compound & space group & functional & calculated band-gap energy [eV] & observed \\
\hline
BaAg2Te2 & Pnma & HSE06+D3 & 1.5 & - \\
bixbyite In2O3 & Ia-3 & r2SCANh & 2.5 & optical gap = 3.7 eV (roughly, the onset of strong absorption, above a weak onset, at an unstated temperature) \\
CuAu-ordered CuInTe2 & P-4m2 & r2SCAN & 0.3 & CuInTe2 (chalcopyrite, I-42d): band gap = 0.97 eV (single crystal, 1.1e+17 carriers per cm³, 300 K, n-type, annealed in In, optical absorption) \\
vanadium tungsten oxide (VWO5) & P-1, no. 2 & r2SCAN+U & 1.3 & - \\
Zn3TeS2 & Cc, no. 9 & r2SCANh & 2.6 & - \\
wurtzite LiF & P63mc, no. 186 & HSE06 & 10.0 & LiF (Fm-3m): band gap = 13.6 eV (direct, at zone centre) \\
sodium zinc antimonide (NaZnSb) & Pbca, no. 61 & r2SCAN & 0.6 & - \\
BaSr3Ti4O12 & I4mm & HSE06 & 3.3 & Ba0.25Sr0.75TiO3 (alloy, Pm-3m): band gap = 3.4 eV (film, UV-vis spectrophotometry) \\
hafnium nickel antimonide (Hf3Ni3Sb4) & I-43d, no. 220 & HSE06 & 0.8 & - \\
titanium tantalum nitride (Ti3TaN4) & I4/mmm, no. 139 & r2SCAN & 0.0 & - \\
bismuth copper tin selenide (BiCuSn3Se5) & P3m1, no. 156 & r2SCAN & 0.0 & - \\
Al4As2S3 & Imm2, no. 44 & HSE06 & 2.5 & - \\